{"formula": "ZrTiSi2", "sg": "Pmn21", "case": "Ge substituting for Si (next to 2 Si, 4 Ti and 3 Zr), 12.5% Ge", "xc": "DFT-LDA", "DOS within ~0.4 eV of E_F [states/eV per atom]": 0.351}
{"formula": "AsAuCu₂S₄", "sg": "P-42m", "case": "phosphorus substitutional on arsenic, 1 of 4 replaced", "xc": "GGA-PBEsol", "remark": "doubtful", "DOS within ~0.4 eV of E_F [states/eV per atom]": 0.386}
{"formula": "CCrS", "sg": "Pmn2₁", "case": "neutral carbon vacancy, supercell of 24 atoms", "xc": "GGA-PBEsol", "DOS within ~0.4 eV of E_F [states/eV per atom]": 0.660}
{"formula": "C15 Cr₂Nb", "sg": "Fd-3m", "case": "tungsten substitutional on niobium, 1 of 8 replaced", "xc": "DFT-LDA", "remark": "doubtful", "DOS within ~0.4 eV of E_F [states/eV per atom]": 1.094}
{"formula": "ZrB2", "sg": "Cmmm", "xc": "r²SCAN", "DOS within ~0.4 eV of E_F [states/eV per atom]": 0.091}
{"formula": "NbS₂Se₂W", "case": "arsenic substitutional on selenium (next to 2 Nb and 1 W) in a sheet, 25% As-doped, at an in-plane biaxial strain of +1.6%", "xc": "SCAN", "DOS within ~0.4 eV of E_F [states/eV per atom]": 0.430}
{"formula": "AlAsGaN", "sg": "P3m1", "xc": "RPBE+D3", "DOS within ~0.4 eV of E_F [states/eV per atom]": 0.083}
{"formula": "FePtNi6", "sg": "P4/mmm", "case": "neutral Ni vacancy (next to 4 Fe and 8 Ni), 32-atom cell", "xc": "GGA-PBE", "DOS within ~0.4 eV of E_F [states/eV per atom]": 1.226, "spin polarization P close to the Fermi level [%]": -51.13, "total magnetization of the cell [Bohr magnetons]": 26.89, "maximum spin magnetic moment on a single atom [Bohr magnetons]": 2.909}
{"formula": "CN₂NbW₂", "sg": "P-6m2", "case": "neutral nitrogen vacancy, supercell of 24 atoms", "xc": "DFT-LDA", "DOS within ~0.4 eV of E_F [states/eV per atom]": 0.327}
{"formula": "niobium titanium oxide NbTi₃O₈", "sg": "P2/m", "case": "neutral oxygen vacancy (site 3 of 4), supercell of 24 atoms", "xc": "DFT-LDA", "remark": "doubtful", "DOS within ~0.4 eV of E_F [states/eV per atom]": 0.266}
{"formula": "Cu5Zn2", "sg": "R-3m", "xc": "GGA-PBE", "DOS within ~0.4 eV of E_F [states/eV per atom]": 0.291}
{"formula": "AlCTi₂ MAX phase", "xc": "GGA-PBEsol", "DOS within ~0.4 eV of E_F [states/eV per atom]": 0.409}
{"formula": "CoPd2NiGe4", "sg": "Pm", "case": "Ga substituting for Ge (site 1 of 4), 6.25% Ga", "xc": "DFT-LDA", "DOS within ~0.4 eV of E_F [states/eV per atom]": 0.339}
{"formula": "strontium copper phosphide SrCuP", "sg": "P6₃/mmc", "xc": "TPSS", "DOS within ~0.4 eV of E_F [states/eV per atom]": 0.153}
{"formula": "bct Sn(100) surface", "sg": "I4/mmm", "case": "slab thickness = 9.9 Å", "xc": "GGA-PBE", "DOS within ~0.4 eV of E_F [states/eV per atom]": 0.562}
{"formula": "covellite CuS", "case": "arsenic substitutional on sulfur (4-fold site), 16.7% As substitution", "xc": "PBE+D3(BJ)", "DOS within ~0.4 eV of E_F [states/eV per atom]": 0.335}
{"formula": "hafnium zirconium niobium nitride HfZrNb₂N₄", "sg": "Pmm2", "xc": "r²SCAN", "DOS within ~0.4 eV of E_F [states/eV per atom]": 0.362, "energy of mixing ΔE_mix (reference states: HfNbN₂ and ZrNbN₂, both in space group P-6m2) [meV per atom]": 0.241}
{"formula": "yttrium silicide YSi₂", "sg": "P6/mmm", "case": "germanium substitutional on silicon, 25% Ge substitution", "xc": "AM05", "DOS within ~0.4 eV of E_F [states/eV per atom]": 0.504}
{"formula": "niobium tungsten selenide NbWSe₄", "sg": "Pmmn", "case": "neutral tungsten-on-niobium antisite defect, supercell of 24 atoms", "xc": "r2SCAN+rVV10", "remark": "doubtful", "DOS within ~0.4 eV of E_F [states/eV per atom]": 0.360}
{"formula": "AlInPSb", "sg": "P3m1", "case": "magnesium substitutional on indium, 11.1% Mg substitution", "xc": "GGA-PBE", "DOS within ~0.4 eV of E_F [states/eV per atom]": 0.128}
{"formula": "C₃Ge₂Sn₃", "sg": "Cmm2", "xc": "GGA-PBEsol", "DOS within ~0.4 eV of E_F [states/eV per atom]": 0.336}
{"formula": "Th-Sc compound ThSc", "sg": "P4/mmm", "xc": "r²SCAN", "remark": "doubtful", "DOS within ~0.4 eV of E_F [states/eV per atom]": 1.224}
{"formula": "IrSn2", "sg": "Fm-3m", "case": "Sb substituting for Sn, 6.25% Sb", "xc": "GGA-PBE", "remark": "doubtful: the k-mesh, or the interpolation on it, may be too coarse", "DOS within ~0.4 eV of E_F [states/eV per atom]": 0.412}
{"formula": "rhombohedral perovskite AlO₃Pr", "xc": "DFT-LDA", "remark": "doubtful", "DOS within ~0.4 eV of E_F [states/eV per atom]": 1.392, "spin polarization P close to the Fermi level [%]": 100}
{"formula": "double perovskite Ba2FeMoO6", "sg": "Fm-3m", "measured": "ordered moment = 4.1 μB (for Fe, 10 K, neutron powder diffraction)", "xc": "r²SCAN", "DOS within ~0.4 eV of E_F [states/eV per atom]": 0.193, "spin polarization P close to the Fermi level [%]": -98.91, "maximum spin magnetic moment on a single atom [Bohr magnetons]": 3.888}
{"formula": "barium platinum phosphide BaPtP", "sg": "P2₁3", "case": "neutral oxygen in an interstitial position, supercell of 24 atoms", "xc": "r²SCAN", "DOS within ~0.4 eV of E_F [states/eV per atom]": 0.348}
{"formula": "ordered AlP₀.₅As₀.₅", "sg": "P-3m1", "case": "tin substitutional on aluminum (site 2 of 5), 1 of 24 replaced", "xc": "GGA-PBE", "DOS within ~0.4 eV of E_F [states/eV per atom]": 0.206}
{"formula": "MoNbS₂Se₂", "sg": "P3m1", "xc": "PBE+D3(BJ)", "DOS within ~0.4 eV of E_F [states/eV per atom]": 0.390}
{"formula": "cobalt nickel silicide CoNiSi₄", "sg": "P4/mmm", "case": "manganese substitutional on cobalt, 1 of 4 replaced", "xc": "DFT-LDA", "DOS within ~0.4 eV of E_F [states/eV per atom]": 0.298}
{"formula": "WN", "sg": "P63mc", "case": "(10-10) surface, 5.0 Å film", "xc": "GGA-PBE", "remark": "doubtful", "DOS within ~0.4 eV of E_F [states/eV per atom]": 0.779}
{"formula": "hafnium tantalum tungsten nitride Hf₃TaW₂N₆", "sg": "P-6", "xc": "GGA-PBE", "DOS within ~0.4 eV of E_F [states/eV per atom]": 0.170, "energy of mixing ΔE_mix (reference states: HfWN₂ and HfTaN₂, both in space group P3) [meV per atom]": -19.04}
{"formula": "Ca-Mg-Y compound CaMg₄Y", "sg": "F-43m", "xc": "optB86b-vdW", "DOS within ~0.4 eV of E_F [states/eV per atom]": 0.806}